| Crystal | Space group | measured | Method | Minimum direct quasiparticle gap within a single spin channel (G_0W_0, HSE06 starting point) [eV] | Exchange splitting of the conduction band minimum from G0W0 on top of HSE06 [eV] | HSE06+G0W0 band gap [eV] | Exchange splitting of the valence band maximum from G0W0 on top of HSE06 [eV] |
|---|---|---|---|---|---|---|---|
| triclinic Fe9O10 | P-1 | - | G0W0 from HSE06 | 1.67 | 0.91 | 1.62 | 0.13 |
| monoclinic ZnVO3 | C2/c | - | G0W0 from HSE06 | 2.42 | 0.49 | 2.13 | 1.94 |
| SrNi4O8 | R-3m | - | G0W0 from HSE06 | 2.17 | 0.00 | 2.17 | 0.00 |
| monoclinic Mg3VO4 | P2/c | - | G0W0 from HSE06 | 4.26 | 0.00 | 4.26 | 0.00 |
| orthorhombic FeAlCrO4 | Imma | - | G0W0 from HSE06 | 3.72 | 0.24 | 3.64 | 1.74 |
| orthorhombic CaVO3 | Pnma | - | G0W0 from HSE06 | 1.78 | 0.00 | 1.70 | 0.00 |
| monoclinic titanium(III) oxide (Ti2O3) | C2/c | Ti2O3 (phase not stated): band gap = 0.2 eV (semiconducting phase below 390 K) | G0W0 from HSE06 | 1.96 | 0.00 | 1.94 | 0.00 |
| crednerite CuMnO2 | - | - | G0W0 from HSE06 | 2.65 | 0.00 | 2.07 | 0.00 |
| double perovskite Ba2NiMoO6 | Fm-3m | - | G0W0 from HSE06 | 4.00 | 0.00 | 3.99 | 0.00 |
| tetragonal Rb2NiO2 | I4/mmm | - | G0W0 from HSE06 | 5.84 | 0.00 | 5.77 | 0.00 |
| CaV3O8 | C2/m | - | G0W0 from HSE06 | 2.79 | 0.41 | 2.65 | 1.14 |
| Sr3Fe2O5 | Immm | - | G0W0 from HSE06 | 2.41 | 0.00 | 2.37 | 0.00 |
| monoclinic Mn5O8 | C2/m | - | G0W0 from HSE06 | 2.83 | 0.00 | 2.83 | 0.00 |
| orthorhombic MgFeCrO4 | Imma | - | G0W0 from HSE06 | 3.63 | 1.95 | 3.63 | 0.65 |
| monoclinic KFeTi3O8 | Cm | - | G0W0 from HSE06 | 4.46 | 0.00 | 4.46 | 0.00 |
| β-manganese pyrovanadate | C2/m | band gap = 1.75 eV (beta, monoclinic thortveitite-like, powder, UV-vis diffuse reflectance) | G0W0 from HSE06 | 2.66 | 0.24 | 2.64 | 2.00 |
| rhombohedral BaNi4O8 | R-3m | - | G0W0 from HSE06 | 2.02 | 0.00 | 2.02 | 0.00 |
| triclinic V4O7F5 | P1 | - | G0W0 from HSE06 | 2.95 | 0.00 | 2.93 | 0.00 |
| manganosite (manganese(II) oxide) | - | band gap = 3.6 eV (298 K) | G0W0 from HSE06 | 4.32 | 0.00 | 3.71 | 0.00 |
| rhombohedral barium manganate(V) (Ba3Mn2O8) | R-3m | - | G0W0 from HSE06 | 4.19 | 0.00 | 4.15 | 0.00 |
| tetragonal Bi2NiO6 | P42/mnm | - | G0W0 from HSE06 | 0.7 | 0.00 | 0.67 | 0.00 |
| monoclinic Cr(BF4)F | C2/c | - | G0W0 from HSE06 | 7.48 | 0.53 | 7.48 | 5.13 |
| tetragonal CdNi2O4 | I41/amd | - | G0W0 from HSE06 | 2.28 | 0.51 | 1.86 | 0.82 |